Computed values

| formula | symmetry | experimental value | theory | remark | result |
|---|---|---|---|---|---|
| FeCeGeH$_{2}$ | P6$_{3}$/mmc, no. 194 | - | r2SCAN | - | ΔE$_{f}$ -0.49 eV per atom |
| inverse perovskite PbBa$_{3}$O | - | volume = 32.54 Å³/atom (diffraction) | r²SCAN+rVV10 | - | volume 32.4 Å³ per atom |
| CuAs2O6 | C2/c | - | r2SCAN | elastically unstable | elastic tensor component C$_{46}$ 0.2 GPa |
| AlCuPtHf | F$\bar{4}$3m, no. 216 | - | r2SCAN | - | λ$_{dip}$ (reflectance) 460 nm; dip reflectivity R$_{dip}$ 38 % |